When HfCl4 (space group No. 13) is calculated with PBE+D3(BJ), the Voigt–Reuss–Hill shear modulus is 6.21 GPa and the VRH Young's modulus is 15.64 GPa.
We ran r2SCAN meta-GGA on a neutral missing N atom (next to 6 Ti) in ZrTi4N5 (space group No. 12) (30-atom cell) and found that its mean outward displacement of first-shell atoms from the defect site is 0.103 Å and its largest displacement of a host atom is 0.105 Å.
We ran DFT (PBEsol) on the (11-20) face of PbCdTe2 (space group No. 166) (6.6 Å film) and found that its CBM depth below vacuum is 4.56 eV.
When the (100) face of TaNbN2 (space group No. 44) (8.7 Å film) is calculated with r2SCAN meta-GGA, the vacuum work function is 4.38 eV.
Experiment gives NbC (Fm-3m) a mean surface energy of 2.35 J/m². We ran DFT (PBE) on the (110) face of NbC (space group No. 216) (6.8 Å film) and found that its surface energy is 1.90 J m⁻².
When HfZr2Ti3H6 (space group No. 6) is calculated with DFT (PBEsol), the density of states within about 0.4 eV of the Fermi energy is 0.621 states/eV per atom.
We ran rev-vdW-DF2 on a two-dimensional (2D) nanosheet of β-H2NiO2 (1 layer) and found that its average electron effective mass is 0.72 m_0.
We ran r2SCAN meta-GGA on the (10-10) face of hcp Tc (space group No. 194) (4.7 Å film) (remark: doubtful: it includes the strain energy of another functional's geometry) and found that its surface energy is 2.69 J m⁻².
When the (100) face of In2BAs3 (space group No. 44) (3.9 Å film) is calculated with PW91, the E_vac − E_VBM is 4.97 eV.
We ran rVV10 on a sheet of NiO8ICl (space group R3) (1 layer) and found that its net magnetization is 0.18 Bohr magnetons per atom.
We ran DFT (PBEsol) on the (010) face of Fe3CoPdNi (space group No. 38) (7.1 Å film) and found that its density of states within about 0.2 eV of the Fermi energy is 1.016 states/eV per atom, its spin polarization ratio near the Fermi energy is -67.02 % and its maximum local spin moment is 2.975 μ_B.
In experiments on WS2 (R3m), the ionisation energy is 5.74 eV (film, 1 layer). When a two-dimensional (2D) nanosheet of WS2 (space group No. 194) (2 layers) is calculated with rev-vdW-DF2, the E_vac − E_VBM is 5.44 eV.
We ran DFT (PBEsol) on Ti substituting for Nb in Ta2NbC3 (space group No. 164) (1 in 4) and found that its substitution energy is -0.84 eV.
We ran DFT-LDA on O substituting for H in tetragonal TiH2 (12.5% O) and found that its density of states within about 0.4 eV of the Fermi energy is 0.326 states/eV per atom.
When Fe substituting for Al (next to 9 Al and 4 Rh) in RhCuAl6 (space group No. 123) (1 in 24) is calculated with r2SCAN meta-GGA, the spin polarization ratio near the Fermi energy is -1.92 %, the cell spin magnetic moment is 3.092 μ_B and the maximum local spin moment is 2.886 μ_B.
We ran r²SCAN+D3(BJ) on a sheet of WMoTe4 (space group Cm) (2 layers) and found that its energy of cleavage is 0.44 J m⁻².